First-principles data

Within HSE06 hybrid DFT, SrSb2Sc2O7 (R32) is found to have a calculated band gap of 4.45 eV.

Pt$_3$ZrS$_3$Se$_5$ (Pm, #6) was studied in PET-OMAD-S+D3(BJ) (machine-learned potential) (remark: doubtful: it relaxed to a cell whose proportions differ from the given one's by over 8%), where its lowest ω$_{opt}$(Γ) (< 0 if imaginary) equals 35.66 cm^-1.

Within DFT (PBEsol), CdCuAgSiSe$_4$ (I-4, #82) (+3.6% [110] uniaxial strain) (remark: without LO-TO splitting) is found to have a top zone-centre optical mode of 384 cm^-1.

SnCu$_2$Y$_2$ (Cmmm, #65) was studied in GAM, where its N(E) within ~0.2 eV of E$_F$ equals 0.773 states/eV per atom, its direction-averaged ω$_p$ equals 4.209 eV and its direction-averaged ρλ equals 12.43 10⁻¹⁶ Ω m².

Al$_2$InP$_2$Sb (Cm, #8) (-1.2% [100] uniaxial strain) was studied in HSE06 hybrid DFT, where its calculated band gap equals 1.70 eV.

Within DFT-LDA, PdKNaC$_2$ (P3m1, #156) (remark: doubtful) is found to have a m$_h$* (harmonic average over directions) of 0.738 m0.

Within TM, potassium hexafluorotantalate (KTaF$_6$) (Fm-3m, #225) (remark: doubtful) is found to have an average electron effective mass of 7.22 m0.

Within HSE06 hybrid DFT, PtPdCa$_2$N$_2$ (Pmmm, #47) is found to have a N(E) within ~0.2 eV of E$_F$ of 0.316 states/eV per atom.

Within DFT (PBEsol), CdNaAsO$_4$ (I-4, #82) (lattice parameters set to NaZnAsO$_4$ values) is found to have a lowest ω$_{opt}$(Γ) (< 0 if imaginary) of 114.7 cm^-1, an average ε$_∞$ of 3.218, a polarization-averaged long-wavelength refractive index of 1.794 and a double refraction (n$_e$ − n$_o$) of 0.031.

TaW3 (P4/mmm) was studied in DFT (PBEsol), where its ρλ figure of merit for basal-plane transport equals 8.981 10⁻¹⁶ Ω m² and its product of resistivity and electron mean free path along the c direction equals 8.871 10⁻¹⁶ Ω m².

WC-type HfS (P-6m2) (-2.4% biaxial strain in the (11-20) plane) was studied in MS2, where its N(E) within ~0.2 eV of E$_F$ equals 0.057 states/eV per atom, its strain energy equals 19.91 meV/atom and its mean in-plane stress σ$_∥$ (positive = tensile) equals -7.705 GPa.

AlIn$_2$AsSb$_2$ (P3m1, #156) (biaxial ε$_∥$ = +1%, (0001) plane) was studied in LC-ωPBE, where its calculated minimum direct energy gap equals 4.567 eV, its strain energy equals 2.497 meV/atom and its mean in-plane stress σ$_∥$ (positive = tensile) equals 1.353 GPa.

Al$_2$ScN$_3$ (P3m1, #156) (pressure: 8 GPa) was studied in r2SCAN meta-GGA, where its lowest ω$_{opt}$(Γ) (< 0 if imaginary) equals 114.7 cm^-1, its average κ$_L$ at room temperature equals 93.88 W m-1 K-1, its phonon thermal conductivity κ$_{ph}$ in the plane normal to c at room temperature equals 120.8 W m-1 K-1, its lattice contribution to the c-axis thermal conductivity at room temperature equals 40.10 W m-1 K-1 and its isotropic average of the lattice thermal conductivity tensor at room temperature in the absence of isotopic disorder equals 93.97 W m-1 K-1.

Fe2Si (P-3m1) (+2.25% shear strain between [0001] and [11-20]) was studied in SCAN+rVV10 (remark: doubtful), where its N(E) within ~0.2 eV of E$_F$ equals 0.270 states/eV per atom, its electron spin polarization in an energy window around E$_F$ equals 80.31 % and its max. atomic spin moment m$_s$ equals 2.747 μB.

Within DFT-LDA, WZn$_2$MgP$_4$ (I-42m, #121) is found to have a volume per atom of 20.6 Å³/atom.

RhIrHfMg (F-43m, #216) was studied in DFT (PBEsol), where its N(E) within ~0.2 eV of E$_F$ equals 0.223 states/eV per atom, its avg. Fermi velocity v$_F$ equals 4.216 10⁵ m/s, its Hill-averaged shear modulus G$_H$ equals 77.11 GPa, its Hill-averaged Young's modulus equals 203.4 GPa, its second-order elastic constant C$_{11}$ equals 259.1 GPa and its second-order elastic constant C$_{12}$ equals 150.8 GPa.

L21 AlRu$_2$Nb (+0.8% [001] uniaxial strain) was studied in DFT (PBEsol) (remark: without LO-TO splitting), where its top zone-centre optical mode equals 307 cm^-1.

SrB$_2$HfO$_6$ (R-3c, #167) was studied in r2SCAN+D3(BJ), where its calculated band gap equals 5.95 eV.

Measurements on PtCo (phase not stated) find a band gap of 0 eV (metallic, no gap). PtCo (Pmma, #51) was studied in HSEsol (remark: not the ground state), where its calculated band gap equals 0.00 eV.

Within HISS, Lu2InSn3O6 (C2/m) is found to have a N(E) within ~0.4 eV of E$_F$ of 0.107 states/eV per atom.

Ga$_2$Ag$_2$GeO$_6$ (C2/m, #12) (pressure: 12 GPa) was studied in DFT-LDA, where its calculated band gap equals 1.07 eV.

Experiment gives PtTe2 (P-3m1) a volume of 24.43 Å³/atom (diffraction). Within DFT (PBEsol), platinum ditelluride (PtTe$_2$) (Pnnm, #58) is found to have a volume per atom of 25.3 Å³/atom.

Within DFT (PBEsol), AlAg$_2$BSe$_4$ (I-4, #82) is found to have an average electron effective mass of 0.13 m0.

Sc2AgGa3 (P3m1) was studied in DFT (PBEsol), where its heat of formation equals -0.57 eV/atom.

MgPb$_3$Se$_4$ (R-3m, #166) was studied in PET-MAD-S 1.6 (machine-learned potential), where its second-order elastic constant C$_{44}$ equals 35.47 GPa, its ν$_{VRH}$ equals 0.296, its aggregate compressional wave velocity V$_P$ equals 3.379 km/s, its transverse elastic wave velocity in the polycrystal equals 1.818 km/s and its θ$_D$ from elastic constants equals 200.9 K.

Rh$_3$Pd (P-6m2, #187) was studied in HSE06 hybrid DFT (remark: doubtful: it includes the strain energy of another functional's geometry), where its heat of formation equals 0.13 eV/atom.

Al$_2$In$_3$AsSb$_4$ (R3m, #160) (biaxial ε$_∥$ = -0.5%, (0001) plane) was studied in BEEF-vdW, where its strain energy equals 0.472 meV/atom and its mean in-plane stress σ$_∥$ (positive = tensile) equals -0.456 GPa.

Sc$_4$CSeS$_2$ (P2/m, #10) was studied in r2SCAN meta-GGA, where its heat of formation equals -1.79 eV/atom.

Y2AgCu (P4/mmm) was studied in DFT (PBEsol), where its θ$_D$ from elastic constants equals 258.4 K.

MnHgBeSe$_3$ (Imm2, #44) was studied in DFT (PBEsol) (remark: not the ground state), where its heat of formation equals -0.35 eV/atom.

PCl$_2$Br (P1, #1) (lattice parameters set to AsCl$_2$Br values) was studied in HSE06+D3(BJ), where its lowest ω$_{opt}$(Γ) (< 0 if imaginary) equals 45.85 cm^-1.

Al$_2$SSe$_2$ (Imm2, #44) was studied in r2SCAN meta-GGA, where its crystal density equals 3.332 g/cc, its cell length a equals 3.828 Å, its cell parameter along the c axis equals 5.570 Å and its ⟨d⟩ from the Al site to its 4 NNs equals 2.367 Å.